Calculated properties

## BaCa<sub>3</sub>Sb<sub>4</sub>Sn<sub>2</sub> (space group C2), under 2 GPa pressure
PBEsol results
mean atomic volume: 29 Å^3/atom

## Hf<sub>2</sub>N<sub>3</sub>Sc (space group P-3m1)
HSE03 results
mean atomic volume: 11 Å^3/atom

## CoCu<sub>2</sub>In<sub>4</sub> (space group R-3m)
r²SCAN results
remark: doubtful
mean atomic volume: 19 Å^3/atom

## HfMoO<sub>10</sub>W<sub>2</sub> (space group Cm)
MACE-MPA-0 (machine-learned potential) results
mean atomic volume: 15 Å^3/atom

## NbSn<sub>2</sub> (space group Fddd), under biaxial strain of +0.8% in the (001) plane
r²SCAN results
mean atomic volume: 23 Å^3/atom
measured: unstrained NbSn2 (Fddd): volume 22.12 Å³/atom (diffraction)

## CoFe<sub>4</sub>Nb (space group F-43m)
HSE06 results
remark: doubtful
mean atomic volume: 14 Å^3/atom

## AlGe<sub>2</sub>Ni<sub>7</sub> (space group I4/mmm), under biaxial strain of -0.75% in the (001) plane
r²SCAN results
mean atomic volume: 12 Å^3/atom

## C<sub>30</sub>H<sub>20</sub> (space group P-1), under 2 GPa pressure
HSE06+D3 results
mean atomic volume: 9 Å^3/atom

## Al<sub>2</sub>As<sub>2</sub>Ga<sub>3</sub>N<sub>3</sub> (space group C2)
r²SCAN results
mean atomic volume: 15 Å^3/atom

## B<sub>7</sub>N<sub>5</sub>P<sub>2</sub> (space group R3m), under biaxial strain of -1.5% in the (11-20) plane
PBEsol results
mean atomic volume: 7 Å^3/atom

## Al<sub>3</sub>As<sub>2</sub>B<sub>3</sub>Sb<sub>4</sub> (space group P3m1)
MS2 results
mean atomic volume: 22 Å^3/atom

## Co<sub>3</sub>Cr (space group P6<sub>3</sub>/mmc)
MEAM (force field) results
mean atomic volume: 11 Å^3/atom

## BaRuPtO6 (space group P-31c)
r²SCAN results
mean atomic volume: 15 Å^3/atom

## Te<sub>3</sub>Ti<sub>2</sub> (space group R-3)
PBEsol results
mean atomic volume: 24 Å^3/atom

## C<sub>10</sub>H<sub>9</sub>BrClNO<sub>2</sub> (space group P2<sub>1</sub>), under 2 GPa pressure
r²SCAN+D3(BJ) results
mean atomic volume: 10 Å^3/atom
measured: C10H9BrClNO2 (P21) at ambient pressure: volume 10.69 Å³/atom (110 K, diffraction)

## Al<sub>6</sub>Cu<sub>5</sub>Ni (space group Cmmm)
PBEsol results
mean atomic volume: 13 Å^3/atom

## Cr<sub>5</sub>Ir (space group P4/mmm)
PET-OMat-S (machine-learned potential) results
mean atomic volume: 12 Å^3/atom

## CdMgSSe (space group Pmm2)
PBEsol results
mean atomic volume: 25 Å^3/atom

## HgMg<sub>2</sub>SSe<sub>3</sub>Zn (space group Pm), under 2 GPa pressure
r²SCAN results
mean atomic volume: 24 Å^3/atom

## RuV<sub>6</sub>W (space group P4/mmm)
SevenNet-0 (machine-learned potential) results
mean atomic volume: 14 Å^3/atom

## HfSiO4 (space group I41/amd), +1% uniaxial strain along [001]
GAM results
mean atomic volume: 11 Å^3/atom
measured: unstrained HfSiO4 (I41/amd): volume 10.73 Å³/atom (diffraction)

## PbZr (space group Cmcm)
PET-OMat-S (machine-learned potential) results
mean atomic volume: 25 Å^3/atom

## Au<sub>6</sub>La<sub>2</sub>Zn (space group P-3m1)
HISS results
mean atomic volume: 22 Å^3/atom

## BaAu (space group Pnma), +0.75% uniaxial strain along [010]
r²SCAN results
mean atomic volume: 33 Å^3/atom
measured: unstrained BaAu (Pnma): volume 32.83 Å³/atom (diffraction)

## FeCoNi6 (space group P4/mmm)
HSE06 results
mean atomic volume: 11 Å^3/atom

## Ni<sub>6</sub>SbSi (space group P4/mmm)
PBEsol results
mean atomic volume: 11 Å^3/atom

## Mn<sub>6</sub>Si (space group R-3m)
PBEsol results
mean atomic volume: 11 Å^3/atom

## S<sub>3</sub>TeZn<sub>4</sub> (space group R3m), under 2 GPa pressure
HSE06 results
mean atomic volume: 21 Å^3/atom

## CeIr3 (space group R-3m), +1.6% uniaxial strain along [11-20]
PET-OMat-S (machine-learned potential) results
mean atomic volume: 18 Å^3/atom
measured: unstrained CeIr3 (R-3m): volume 17.65 Å³/atom (diffraction)

## Ba<sub>2</sub>O<sub>3</sub>Zn (space group Immm)
PET-OMat-S (machine-learned potential) results
mean atomic volume: 18 Å^3/atom
measured: Ba2O3Zn (C2/c): volume 17.36 Å³/atom (diffraction)

## CaCu<sub>2</sub>GeS<sub>4</sub> (space group I-42m)
r²SCAN results
mean atomic volume: 20 Å^3/atom

## C14 Laves phase Co<sub>2</sub>Ta, under biaxial strain of +2.4% in the (10-10) plane
PET-OMat-S (machine-learned potential) results
mean atomic volume: 13 Å^3/atom
measured: unstrained Co2Ta (Fd-3m): volume 12.59 Å³/atom (diffraction)